When ZrTiN2 (C2) is calculated with DFT (LDA), the calculated bandgap energy is 0.00 eV.
When Sr2ZnGeN (P21/m) is calculated with HSE12s, the calculated bandgap energy is 0.00 eV.
When CrMnCo₄Al₂ (R3̄m) is calculated with HSE12, the calculated bandgap energy is 0.00 eV.
When Ti5Pd (P4/mmm) (-0.8% uniaxial strain along [001]) is calculated with DFT (LDA), the calculated bandgap energy is 0.00 eV.
We ran PBEsol+SOC on FeIr₂Zn (P4/mmm) (remark: not the ground state) and found that its calculated bandgap energy is 0.00 eV.
When C₃H₅N₉ (P1̄) (+2% (001) biaxial strain) is calculated with HSE06+D3, the calculated bandgap energy is 4.65 eV.
We ran hybrid DFT (HSE06) on Hg₃Zn₃SSe₅ (P3m1) (+1.2% (0001) biaxial strain) and found that its calculated bandgap energy is 0.59 eV.
We ran r2SCANh on Ag₃SnF₇ (R3m) and found that its calculated bandgap energy is 2.12 eV.
We ran rSCAN on Hf₄GaGeB₂ (P6̄m2) and found that its calculated bandgap energy is 0.00 eV.
When C2H6Zn (P21/c) is calculated with rVV10, the calculated bandgap energy is 4.13 eV.
In the lab, Mn3Ge (phase not stated) shows a band gap of 0 eV (a metal, no gap). When Mn₃Ge (Pm3̄n) is calculated with hybrid DFT (HSE06), the calculated bandgap energy is 0.00 eV.
When LuVPO (Pmma) (+2% (100) biaxial strain) is calculated with BEEF-vdW (remark: doubtful: the gap is so narrow that the bands may be crossed or inverted), the calculated bandgap energy is 0.13 eV.
When Ba₂Ag₄Sn₃P (P4̄m2) ([110]–[001] shear strain: +4.5%) is calculated with WC, the calculated bandgap energy is 0.00 eV.
When L12 Ni₃Fe (Pm3̄m) is calculated with BLYP, the calculated bandgap energy is 0.00 eV.
We ran vdW-DF-C09 on MgHg₃S₄ (C2/m) and found that its calculated bandgap energy is 0.61 eV.
We ran AM05 on In₃GaAs₂Sb₂ (Amm2) and found that its calculated bandgap energy is 0.00 eV.
As measured, CoGe (P213) has a band gap of 0 eV (metallic, no gap). We ran hybrid DFT (HSE06) on CoGe (P63/mmc) (started as wurtzite) and found that its calculated bandgap energy is 0.00 eV.
We ran DFT (r2SCAN) on La₃LuSc₂O₉ (P3m1) (-3% (0001) biaxial strain) and found that its calculated bandgap energy is 3.37 eV.
We ran hybrid DFT (HSE06) on Ir₇RhNi₂ (P3m1) (uniaxially strained by +1.5% along [0001]) and found that its calculated bandgap energy is 0.00 eV.
When BaCaV₂O₇ (C2) is calculated with r2SCANh, the calculated bandgap energy is 4.69 eV.
We ran MS-B86bl on MgSnP₂O₈ (C2/m) (-0.5% (010) biaxial strain) and found that its calculated bandgap energy is 3.54 eV.
When Al₇PAs₂Sb₄ (R3m) (6 GPa) is calculated with evGW0@PBEsol, the calculated bandgap energy is 1.01 eV.
When Ag₂CdGeSe₃Te (Cm) is calculated with GW (G₀W₀@r2SCAN), the calculated bandgap energy is 0.59 eV.
We ran hybrid DFT (HSE06) on MgCd₃SeTe₃ (P3m1) (-1.2% (0001) biaxial strain) and found that its calculated bandgap energy is 1.42 eV.